DFT results

Within r2SCAN meta-GGA, Ca4PdO6 in R-3c is found to have an incompressibility of 120 GPa. CdNi2TeO6 in R3 was studied in r2SCAN+U, where its incompressibility equals 163 GPa. Sm₅Bi₄Te in I4/m was studied in r2SCAN+rVV10, where its incompressibility equals 61 GPa. Within r2SCAN meta-GGA, Cr₇TiO₁₂ in P1 is found to have an incompressibility of 229 GPa. Sr₃Rh₂Sn₂ in Pbcm was studied in r2SCAN meta-GGA, where its incompressibility equals 55 GPa. Within r2SCAN meta-GGA, Li2Mg6Cu in P-62m is found to have an incompressibility of 37 GPa. Within DFT (PBEsol), Hf2TiN in Immm is found to have an incompressibility of 166 GPa. Pd₅AuTe in P4/mmm was studied in r2SCAN meta-GGA, where its incompressibility equals 149 GPa. Within r2SCAN meta-GGA, ZrPd7As2 in I4/mmm is found to have an incompressibility of 160 GPa. Mg₄Ni in P4/nbm was studied in r2SCAN meta-GGA, where its incompressibility equals 44 GPa. Pd6Pt3Ga in P21/m was studied in r2SCAN meta-GGA, where its incompressibility equals 205 GPa. Within r2SCAN meta-GGA, BaSiP₂ in I4̄2d is found to have an incompressibility of 58 GPa. Within r2SCAN+rVV10, Zr₂Zn in I4/mmm is found to have an incompressibility of 105 GPa. Within r2SCAN meta-GGA, La₂Pd₃Cd in Pnma is found to have an incompressibility of 82 GPa. Within r2SCAN meta-GGA, Ru₃Rh in Pmmn is found to have an incompressibility of 326 GPa. Cu₂GaS₃ in Cc was studied in r2SCAN+rVV10, where its incompressibility equals 90 GPa. chalcopyrite BeSnP₂ was studied in r2SCAN+rVV10, where its incompressibility equals 81 GPa. Within r2SCAN+U, VMo3O6 in R3 is found to have an incompressibility of 205 GPa. Sc2S3-type lutetium sesquiselenide was studied in r2SCAN meta-GGA, where its incompressibility equals 48 GPa. Li₂Ga₇ in R3m was studied in r2SCAN meta-GGA, where its incompressibility equals 55 GPa. Within r2SCAN meta-GGA, Ba₁₆MoGe₁₆Si₁₅ in R3 is found to have an incompressibility of 51 GPa. Within r2SCAN+U, Tm₂MnGe₄O₁₂ in Cmme is found to have an incompressibility of 136 GPa. Within r2SCAN+D4, Y₄As₃ in I4̄3d is found to have an incompressibility of 72 GPa. Within r2SCAN+rVV10, BiSb₃S₆ in P2₁/m is found to have an incompressibility of 32 GPa. Ti₃ZnO in Pm3̄m was studied in r2SCAN+rVV10, where its incompressibility equals 156 GPa. Within DFT (PBEsol), LaNi₃Cu₂ in P6/mmm is found to have an incompressibility of 142 GPa. Mn₃Co₄Si in R3̄m was studied in r2SCAN meta-GGA, where its incompressibility equals 221 GPa. yttrium hexaboride in Pm3̄m was studied in r2SCAN+rVV10, where its incompressibility equals 181 GPa. As measured, it has a bulk modulus of 165.9 GPa (cubic CaB6-type, 300 K, synchrotron X-ray diffraction in diamond anvil cell). TiTe₅ in Cmcm was studied in r2SCAN+rVV10, where its incompressibility equals 26 GPa. BaCe₂O₄ in Pnma was studied in r2SCAN meta-GGA, where its incompressibility equals 95 GPa. Within r2SCAN meta-GGA, Ca₂CdP₂ in Cmc2₁ is found to have an incompressibility of 53 GPa. Within r2SCAN+U, HgCo₁₅(CO₃)₁₆ in R3̄ is found to have an incompressibility of 130 GPa.